Computed values

We ran PET-OMat-S (machine-learned potential) on Y3V3Tl2C2 (P-4m2) and found that its isotropic shear modulus μ (Hill approximation) is 53.69 GPa, its E_VRH is 132.8 GPa, its elastic tensor component C11 is 170.6 GPa, its elastic tensor component C12 is 34.57 GPa, its elastic tensor component C13 is 42.07 GPa and its elastic tensor component C33 is 178.9 GPa.
When InAlPSb (P3m1, trigonal) (+2% (10-10) biaxial strain) is calculated with PET-OMat-S (machine-learned potential), the energy relative to the unstrained structure is 6.096 meV atom⁻¹ and the average in-plane stress (tensile positive) is 1.756 GPa.
We ran PET-OMat-S (machine-learned potential) on MgZnTe2 (R3m, rhombohedral) (at 0.5 GPa) and found that its average volume per atom is 32 Å³/atom.
We ran LDA on ditantalum pentoxide (Cm, monoclinic) (shear strain of +3% between the [100] and [010] directions) and found that its computed bandgap energy is 2.9 eV. Measurements on unstrained Ta2O5 (Amm2) find a band gap of 4.0 eV (powder, diffuse reflectance).
When AgCuAu2Sn2 (Immm, orthorhombic) (uniaxial strain ε = +1.5% along [001]) is calculated with PBE, the average volume per atom is 20 Å³/atom.
When AsGa2AlP4 (P-4m2, tetragonal) is calculated with PBEsol, the D(E_F) is 0.173 states/eV per atom.
We ran r2SCAN on Mo3VS2Te6 (Pmm2, orthorhombic) (remark: doubtful) and found that its density of electronic states g(E) within roughly 0.4 eV on either side of the Fermi level is 0.298 states/eV per atom.
When Y2GeSiO7 (Pm, monoclinic) ((001)-plane biaxial strain: +2%, cell clamped out of plane) is calculated with HSE06@PBE, the computed bandgap energy is 5.8 eV.